DFT (PBE) run on AgAu2N (P4/mmm), -1% biaxial strain in the (001) plane (remark: without LO-TO splitting) finished: highest optical phonon frequency at Γ = 512 cm⁻¹
DFT (PBE) run on AgCuMn2As2 (Pm), +1.5% uniaxial strain along [100] finished: V/N = 16.2 Å³/atom
DFT (PBE) run on K2TaSbO6 (Fm-3m) finished: lowest q = 0 optical phonon frequency ν_opt (minus sign if imaginary) = 144.2 cm⁻¹
HSE06@PBE run on ordered MoS₁.₅Se₀.₅ (Pmn2₁, no. 31), +3% biaxial strain in the (010) plane, other dimensions held finished: calculated E_gap = 0.81 eV; vs expt.: MoS1.5Se0.5 (alloy, P63/mmc): optical gap = 1.79 eV (1 layer, photoluminescence)